Computed values

Calculations on CuO3Sr2 (Immm, #71) (under biaxial strain of -2% in the (010) plane) with DFT (PBEsol) yield a volume of 13.8 Å³ per atom. Measurements on unstrained CuO3Sr2 (Immm) find a volume of 14.54 Å³/atom (diffraction).
With LAK, we obtain for Cs2Se3Ti (Cmcm, #63) (under biaxial strain of -2% in the (010) plane) a calculated band gap of 1.22 eV.
With DFT-LDA, we obtain for AsCu3S4 (P-43m, #215) (-2% strain applied along the [110] axis) a density of states within about 0.2 eV of the Fermi level of 0.312 states/eV per atom.
With LMBJ, we obtain for Al2CO (R-3m) a mean electron effective mass of 0.35 electron masses.